| formula | space group | system | measured | theory | remark | result |
|---|---|---|---|---|---|---|
| δ-Sb2Te | - | ε_[1-100] = +1.6%, uniaxial | Sb2Te (P-3m1): highest zone-centre phonon = 162 cm⁻¹ (film, Raman at room temperature) | rVV10 | without LO-TO splitting | highest zone-center phonon frequency 160 cm-1 |
| Pt4S2Se5Te | P3m1 | +0.5% biaxial strain in the (0001) plane | - | rVV10 | - | density of states within about 0.4 eV of the Fermi level 0.313 states/eV per atom; energy relative to the unstrained cell 0.530 meV/atom; mean in-plane stress, positive in tension 0.745 GPa |
| Li5AgH4At2 | C222, #21 | - | - | HSE06 | - | computed band gap 2.72 eV |
| MgPtPd2 | P4/mmm, #123 | biaxially strained by +2% in the (001) plane | - | r2SCAN | - | volume 15.3 Å³/atom |
| CdMnTe2 | Pmm2, #25 | - | - | PBEsol | not the ground state; without LO-TO splitting | highest zone-center phonon frequency 193 cm-1 |
| MnFe2Al3 | P4/mmm, #123 | - | - | PBEsol | - | formation energy -0.31 eV/atom |
| MnFe2ZnN | P4/mmm | -1% biaxial strain in the (110) plane | - | r2SCAN | - | density of states within about 0.2 eV of the Fermi level 0.481 states/eV per atom; spin polarisation near the Fermi level -66.85 %; largest spin moment on one atom 3.182 μB; energy relative to the unstrained cell 2.297 meV/atom; mean in-plane stress, positive in tension -3.171 GPa |
| LaYPt2 | Amm2 | - | - | WC | doubtful: it includes the strain energy of another functional's geometry | formation energy -1.16 eV/atom |
| Ag2AuTlTiS4 | P-42m, #111 | - | - | r2SCAN | - | mean electron effective mass 1.08 m_e |
| Ca2Pd2Mg | Immm, #71 | - | - | PBEsol | - | density of states within about 0.2 eV of the Fermi level 0.417 states/eV per atom; Drude plasma energy (mean over directions) 4.966 eV; resistivity times mean free path, ρλ (mean over directions) 14.43 10⁻¹⁶ Ω m² |
| MnPtF6 | R-3, #148 | ε_[11-20] = +3%, uniaxial | - | r2SCAN | - | highest zone-centre vibration of the computed cell 586.9 cm⁻¹; largest spin moment on one atom 4.243 μB; energy relative to the unstrained cell 0.897 meV/atom; uniaxial stress, positive in tension 0.712 GPa |
| Ti2PtCuAl2 | P-6m2, #187 | - | - | HSE06 | - | density of states within about 0.2 eV of the Fermi level 0.560 states/eV per atom |
| Mn2Co3Al | Cmmm | +0.75% biaxial strain in the (100) plane | - | HSE06 | - | volume 13.5 Å³/atom |
| Ga3AlP2Sb2 | P3m1 | - | - | HSE06 | - | elastic constant C33 153.9 GPa; elastic constant C44 33.33 GPa; Poisson's ratio (Hill average) 0.244; Vickers hardness (empirical estimate) 6.123 GPa; longitudinal speed of sound in a polycrystal 5.116 km/s; transverse speed of sound in a polycrystal 2.979 km/s |
| BeZn5S4Te2 | Cm, #8 | - | - | r2SCAN | - | hole mass (harmonic mean over directions) 0.474 m_e |
| Y3Ru2In | P4/mmm, #123 | biaxially strained by +1% in the (110) plane | - | r2SCAN | - | density of states within about 0.2 eV of the Fermi level 0.508 states/eV per atom; energy relative to the unstrained cell 1.721 meV/atom; mean in-plane stress, positive in tension 1.243 GPa |
| CaPdBi | F-43m | - | - | PET-OMAD-S (machine-learned potential) | without LO-TO splitting | highest zone-center phonon frequency 188 cm-1 |
| In7As2P5 | R3m, #160 | - | - | PBEsol | - | formation energy -0.20 eV/atom |
| MgCdZn2Te4 | Amm2, #38 | - | - | HSE06 | - | computed band gap 2.09 eV |
| Hf2TiRh | P4/mmm, #123 | with the lattice vectors of Hf2MnRh | - | WC | - | density of states within about 0.2 eV of the Fermi level 1.171 states/eV per atom; mean Fermi velocity 3.075 10⁵ m/s |
| Sn2V2CGe3 | Pmm2, #25 | - | - | r2SCAN | doubtful: it relaxed to a cell whose proportions differ from the given one's by over 8% | formation energy 0.51 eV/atom |
| ScPt2Al | P6_3/mmc, #194 | - | - | LDA | - | density of states within about 0.2 eV of the Fermi level 0.597 states/eV per atom |
| CaPtAgGe2 | I-4m2, #119 | - | - | r2SCAN | - | formation energy -0.53 eV/atom |
| CaSnTi2O6 | Amm2 | - | - | PBEsol | - | hole mass (harmonic mean over directions) 1.157 m_e; shear modulus (Hill average) 48.79 GPa; Young's modulus (Hill average) 124.2 GPa; Poisson's ratio (Hill average) 0.273; longitudinal speed of sound in a polycrystal 5.816 km/s |